{"compound": "Pt₃NiGeSi₃", "space_group": "Pm, No. 6", "method": "MACE-MPA-0 (machine-learned potential)", "remark": "without LO-TO splitting", "maximum zone-center phonon frequency (no LO-TO splitting) [cm⁻¹]": 395}
{"compound": "SiGe", "space_group": "P3̄m1, No. 164", "method": "DFT-PBE", "remark": "without LO-TO splitting", "maximum zone-center phonon frequency (no LO-TO splitting) [cm⁻¹]": 467, "expt.": "Si0.5Ge0.5 (diamond-type random alloy, Fd-3m): highest zone-centre phonon 490 cm⁻¹ (film, 300 K, Raman scattering)"}
{"compound": "SnSi3", "space_group": "P-4m2", "system": "+2.25% uniaxial strain along [110], other dimensions held", "method": "DFT-PBE", "remark": "without LO-TO splitting", "maximum zone-center phonon frequency (no LO-TO splitting) [cm⁻¹]": 428}
{"compound": "W₂Ta", "space_group": "Fmmm, No. 69", "system": "in the W₂Mo lattice", "method": "PET-MAD-S 1.6 (machine-learned potential)", "remark": "without LO-TO splitting", "maximum zone-center phonon frequency (no LO-TO splitting) [cm⁻¹]": 181}
{"compound": "Zn₂SeTe", "space_group": "P3m1, No. 156", "system": "under biaxial strain of +1.5% in the (112̄0) plane, other dimensions fixed", "method": "DFT (LDA)", "remark": "without LO-TO splitting", "maximum zone-center phonon frequency (no LO-TO splitting) [cm⁻¹]": 210}
{"compound": "Li2CdPb", "space_group": "Fm-3m", "method": "DFT-PBEsol", "remark": "without LO-TO splitting", "maximum zone-center phonon frequency (no LO-TO splitting) [cm⁻¹]": 293}
{"compound": "Li₃Cd", "space_group": "Fm3̄m, No. 225", "method": "revPBE", "remark": "without LO-TO splitting", "maximum zone-center phonon frequency (no LO-TO splitting) [cm⁻¹]": 344}
{"compound": "Zn2STe", "space_group": "R3m", "method": "Stillinger-Weber (force field)", "remark": "without LO-TO splitting", "maximum zone-center phonon frequency (no LO-TO splitting) [cm⁻¹]": 419}
{"compound": "CuPt-ordered InAlP₂", "method": "GFN1-xTB (tight binding)", "remark": "without LO-TO splitting", "maximum zone-center phonon frequency (no LO-TO splitting) [cm⁻¹]": 373}
{"compound": "ZrVN2", "space_group": "P-3m1", "method": "RPBE", "remark": "doubtful; without LO-TO splitting", "maximum zone-center phonon frequency (no LO-TO splitting) [cm⁻¹]": 512}
{"compound": "antifluorite Li₂O", "system": "+2.4% (110) biaxial strain", "method": "WC", "remark": "without LO-TO splitting", "maximum zone-center phonon frequency (no LO-TO splitting) [cm⁻¹]": 521, "expt.": "unstrained Li2O (antifluorite, Fm-3m): highest zone-centre phonon 520 cm⁻¹ (powder, Raman spectroscopy)"}
{"compound": "MnRu₃", "space_group": "Pmmm, No. 47", "method": "MACE-MPA-0 (machine-learned potential)", "remark": "without LO-TO splitting", "maximum zone-center phonon frequency (no LO-TO splitting) [cm⁻¹]": 174}